Computed values

| formula | symmetry | system | theory | remark | result | observed |
|---|---|---|---|---|---|---|
| Ga4PAs3 | P-4m2 | - | DFT-r2SCAN | - | E_f -0.5 eV/atom | - |
| hcp Cu | P63/mmc | - | PBE+D3(BJ) | - | volume per atom 11 Å³/atom | Cu (Fm-3m): volume = 11.49 Å³/atom (180 K, diffraction) |
| β-dichromium nitride | - | (0001) biaxial strain, ε = +0.75% | PET-OMAD-S (machine-learned potential) | - | E_strain 0.983 meV per atom; half-trace of the in-plane stress tensor (compression negative) 2.196 GPa | - |
| rock-salt GeS | Fm-3m | - | DFT (LDA) | - | E_f -0.3 eV/atom | GeS (orthorhombic, Pnma): formation enthalpy = -69 kJ/mol |
| MgZn3O4 | P3m1 | -2.4% biaxial strain in the (0001) plane | PET-OMAD-S (machine-learned potential) | - | volume per atom 12 Å³/atom | - |
| La2Sb | I4/mmm | - | vdW-DF2 | - | calculated bandgap 0.0 eV | band gap = 0 eV (a metal, no gap) |
| trigonal TiCuAl | P3m1, #156 | - | DFT-PBE | - | bulk modulus B0 106 GPa | - |
| orthorhombic LuCu6Al6 | Immm, #71 | - | DFT-PBE | - | length of lattice vector a 5.077 angstrom; unit-cell parameter b 8.575 angstrom; c lattice constant 8.709 angstrom; ρ_calc 6.291 g/cm^3; average distance from each atom to its closest neighbor 2.595 angstrom; shortest Cu–neighbor distance in the first coordination shell 2.526 angstrom | - |
| monoclinic Na2H8AsPO10 | Pm, #6 | P = 6 GPa | DFT-r2SCAN | doubtful | harmonic mean of the directional hole effective masses 6.869 m_0 | - |
| PbSiS4 | P-4m2 | on the lattice of GeSiS4 | PBE+D3(BJ) | - | calculated Eg (direct) 0.658 eV | - |
| zincblende gallium(III) nitride | F-43m, #216 | - | HSE06@PBE | - | calculated Eg (direct) 2.749 eV | band gap = 3.3 eV (zincblende, 0 K) |
| W2MoS4Se2 | - | 2D sheet, ε_biax = +3% in plane | DFT-r2SCAN | doubtful | electron affinity (EA) 4.6 eV | - |